- chalcopyrite CuGaSe$_2$(110), 7.8 Å film: LDA CBM depth below vacuum 4.2 eV; vs experiment: CuGaSe2 (I-42d): electron affinity 4 eV
- Si5GeN8 (Cc), S substituting for N (site 5 of 8), 1 in 16: revTPSS calculated widest gap in the density of states around E$_F$ 3.383 eV, calculated E$_{gap}$ (HOMO-LUMO) 0.000 eV
- TaWO$_4$(100) (Cmmm, No. 65), 14.0 Å film: PBE N(E) within ~0.2 eV of E$_F$ 0.464 states/eV per atom
- half-Heusler ScAuSn: LDA (remark: doubtful: it includes the strain energy of another functional's geometry) formation energy -0.9 eV/atom
- PtNiCuAl$_3$ (R3m, No. 160): PET-OMat-S (machine-learned potential) formation energy -0.3 eV/atom
- rock-salt LaSe (Fm-3m), P substituting for Se, 1 in 16: PBE lattice parameter along the a axis 6.101 angstrom, mean dopant–neighbour distance over the 6 closest atoms 2.957 angstrom, ΔV/V (per-atom volumes) -0.145 %
- In$_2$GaSb$_2$As(010) (Cm, No. 8), 4.5 Å film: PBE ionization energy 4.9 eV
- SnGe$_5$N$_8$ (Pm, No. 6): PET-OMat-S+D3(BJ) (machine-learned potential) formation energy -0.1 eV/atom
- Zn5HgS6 (Pm): PBEsol crystallographic density D$_x$ 4.938 g/cm3, average nearest-neighbour interatomic distance 2.333 angstrom, lattice parameter along the a axis 6.675 angstrom, unit-cell edge length b 3.838 angstrom, c 9.449 angstrom, β (conventional cell) 90.16 °
- Au2AgSn (P-6m2), (11-20) surface, 4.2 Å film: PBEsol+D3(BJ) work function φ 4.3 eV
- As$_2$Se$_3$ (P2$_1$/c, No. 14): PBE+D3 V/N 26 Å3/atom; vs experiment: volume 25.93 Å³/atom (diffraction)
- Ni$_2$AsI (P-6m2, No. 187): PET-OMat-S (machine-learned potential) (remark: without LO-TO splitting) highest phonon wavenumber at q = 0 (without LO–TO splitting) 237 1/cm
- Pb$_2$SeS (P4/mmm, No. 123): PBEsol (remark: doubtful: the cell and its end members may not have kept one structure) enthalpy of mixing ΔH$_{mix}$ from the Fm-3m end members PbS and PbSe 13.53 meV atom⁻¹
- Sr$_2$HfSiO$_6$(110) (Fm-3m, No. 225), 8.2 Å film: r2SCAN ionization energy 5.3 eV
- β-RuP$_4$(001) (P-1, No. 2), 18.6 Å film: PBE ionization energy 5.0 eV
- GaAl$_4$P$_5$(11-20) (R3m, No. 160), 7.8 Å film: SCAN ionization energy 6.0 eV
- SiGe (P1, No. 1), point defect In$_\text{Si}$ (site 6 of 6), 1 in 24: r2SCAN (remark: doubtful) ΔE$_{sub}$ 0.9 eV
- MgZnO2 (R-3m): PBEsol formation energy -2.1 eV/atom
- BCT-ZnO: r2SCAN lattice parameter along the a axis 5.513 angstrom, c 3.249 angstrom
- Mg$_2$TiSn$_3$O$_{10}$ (Cm, No. 8): LDA crystallographic density D$_x$ 5.157 g/cm3, average nearest-neighbour interatomic distance 1.964 angstrom, lattice parameter along the a axis 10.12 angstrom, unit-cell edge length b 3.863 angstrom, c 10.09 angstrom, β (conventional cell) 90.45 °
- Cd₂Hg₆SSeTe₆ (Pm): MACE-MPA-0+D3(BJ) (machine-learned potential) frequency of the highest optical mode at Γ in the computed cell 240.2 1/cm, enthalpy of mixing ΔH$_{mix}$ from the Pmm2 end members Cd$_8$SSeTe$_6$ and Hg$_8$SSeTe$_6$ 1.113 meV atom⁻¹
- SnGeSi4O12 (C2): LDA reciprocal of the direction-averaged inverse hole effective mass 3.465 m₀
- ScGaAl$_2$P$_4$ (P4/mmm, No. 123), point defect Ga$_\text{Sc}^{0}$, under +3% of biaxial strain in the (001) plane, 32-atom cell: r2SCAN mean outward NN displacement Δr around the defect -0.063 angstrom, max. displacement of host atoms 0.143 angstrom
- Ni$_2$B(101) (I4/mcm, No. 140), 6.4 Å film: PBE calculated band gap E$_g$ 0.0 eV; vs experiment: bulk Ni2B (I4/mcm): band gap 0 eV (metallic, no gap)